DFT results

- monoclinic Ta3W2C5 (C2/m): DFT-r2SCAN density 14.80 g/cm³, mean distance to the nearest neighbour 2.167 Å, lattice constant a 9.907 Å, lattice constant b 4.416 Å, lattice constant c 7.000 Å, β of the conventional cell 134.7 °
- orthorhombic ordered Si0.5Sn0.5 (Imm2), uniaxial [100] strain of +2%: DFT-PBEsol volume 27.1 Å³ per atom
- orthorhombic ordered GaP0.5As0.5 (Ima2): r2SCAN+D3(BJ) (remark: doubtful: it includes the strain energy of another functional's geometry) energy of formation -0.47 eV per atom
- hexagonal LiCo6Bi4 (P-6m2): rSCAN calculated band gap 0.00 eV
- monoclinic ordered CsZnSbSe0.5S2.5 (Cm): DFT-PBE calculated band gap 0.87 eV
- hexagonal LaCrPb (P6_3/mmc): DFT-PBE largest spin moment on one atom 3.720 μB
- rhombohedral ordered LiCd0.5Zn0.5F3 (R3): DFT-PBEsol lattice constant a 5.228 Å, lattice constant c 14.08 Å, density 4.569 g/cm³, mean distance to the nearest neighbour 1.971 Å, shortest distance from Li to its first shell of neighbours 1.921 Å, longest distance from Li to its first shell of neighbours 2.181 Å
- ThB12 (Fm-3m): DFT-PBEsol density of states within about 0.4 eV of the Fermi level 0.128 states/eV per atom
- Cs2S3 (Cmc21): DFT-PBE hole mass (harmonic mean over directions) 3.987 m_e
- Au2GeP2 (Cmcm): DFT-PBEsol (remark: doubtful: it includes the strain energy of another functional's geometry) energy of formation 0.01 eV per atom
- trigonal Ga6PAs5 (P3m1): DFT-r2SCAN mean electron mass 0.14 electron masses
- rhombohedral PbGeP2 (R3m), lattice fixed to that of PbGeAs2: DFT (LDA) (remark: doubtful: so small a gap may close between the k-points) calculated band gap 0.04 eV
- Cu2O (Fm-3m): PBE+D4 density of states within about 0.2 eV of the Fermi level 1.024 states/eV per atom, mean Fermi velocity 1.223 10⁵ m/s
- diopside (CaMgSi2O6) (C2/c), -2% biaxial strain in the (001) plane: PET-OMat-S (machine-learned potential) volume 11.1 Å³ per atom [experimental value: unstrained CaMgSi2O6 (C2/c): volume = 10.98 Å³/atom (diffraction)]
- Fe2SeTe (Pmmn), -2.4% uniaxial strain along [001], other dimensions held: DFT-PBEsol density of states within about 0.2 eV of the Fermi level 0.946 states/eV per atom, spin polarisation near the Fermi level -12.99 %, largest spin moment on one atom 1.444 μB, energy relative to the unstrained cell 4.593 meV/atom, uniaxial stress, positive in tension -3.909 GPa
- hexagonal Zn4CoGaO7 (P6_3/mmc): PBE+U largest spin moment on one atom 3.090 μB
- B1 SrTe: DFT-PBE mean electron mass 0.35 electron masses
- Cs2SnGeBr6 (P4/mmm): DFT-PBEsol volume 35.8 Å³ per atom
- orthorhombic Zr2VRu3Si3 (Amm2): RPBE density of states within about 0.2 eV of the Fermi level 0.622 states/eV per atom, spin polarisation near the Fermi level 22.68 %, largest spin moment on one atom 0.979 μB
- WC-type NbN, biaxial ε_∥ = -1.6%, (10-10) plane: PET-OMat-S (machine-learned potential) volume 10.9 Å³ per atom [experimental value: unstrained NbN (P-6m2): volume = 10.44 Å³/atom (diffraction)]
- LaYAl2O6 (Imm2), +3.6% shear strain between [001] and [100]: DFT-PBEsol energy relative to the unstrained cell 3.965 meV/atom, shear stress 3.341 GPa
- rhombohedral CoV2RuO6 (R3): PET-OMat-S (machine-learned potential) volume 10.5 Å³ per atom
- trigonal ordered W0.5Mo0.5Se0.5S0.5Te (P3m1), uniaxial [11-20] strain of +0.8%: DFT-HSE06 calculated smallest direct gap 1.270 eV
- orthorhombic Ba3LaPb2 (Immm): MACE-MPA-0 (machine-learned potential) shear modulus (Hill average) 11.52 GPa, Young's modulus (Hill average) 29.43 GPa
- FeCo2Ni (P4mm): DFT-PBE energy of formation -0.01 eV per atom
- rhombohedral ordered PbS0.5Se0.5 (R-3m): GW (G0W0 from PBEsol) calculated smallest direct gap 0.627 eV [experimental value: PbS0.5Se0.5 (alloy, Fm-3m): band gap = 0.33 eV (300 K)]
- monoclinic ordered Hf0.75Zr0.25O2 (C2/m), biaxial ε_∥ = -2%, (001) plane: DFT-PBE hole mass (harmonic mean over directions) 2.467 m_e, energy relative to the unstrained cell 9.689 meV/atom, mean in-plane stress, positive in tension -6.179 GPa
- TaMoS4 (P-6m2), +0.75% biaxial strain in the (0001) plane: rev-vdW-DF2 volume 18.9 Å³ per atom
- rhombohedral HgScF4 (R-3m): SevenNet-0 (machine-learned potential) volume 14.7 Å³ per atom
- orthorhombic CoAl (Pmm2), uniaxial [001] strain of -2.25%: EAM (force field) (remark: doubtful: it relaxed to a cell whose proportions differ from the given one's by over 8%) volume 11.8 Å³ per atom
- SnSi4C5 (R3m), +3% uniaxial strain along [11-20]: GFN1-xTB (tight binding) volume 11.9 Å³ per atom
- AuCuSn2 (P-3m1), -1.2% uniaxial strain along [0001]: DFT-PBEsol density of states within about 0.2 eV of the Fermi level 0.317 states/eV per atom, mean Fermi velocity 11.40 10⁵ m/s, energy relative to the unstrained cell 1.448 meV/atom, uniaxial stress, positive in tension -1.859 GPa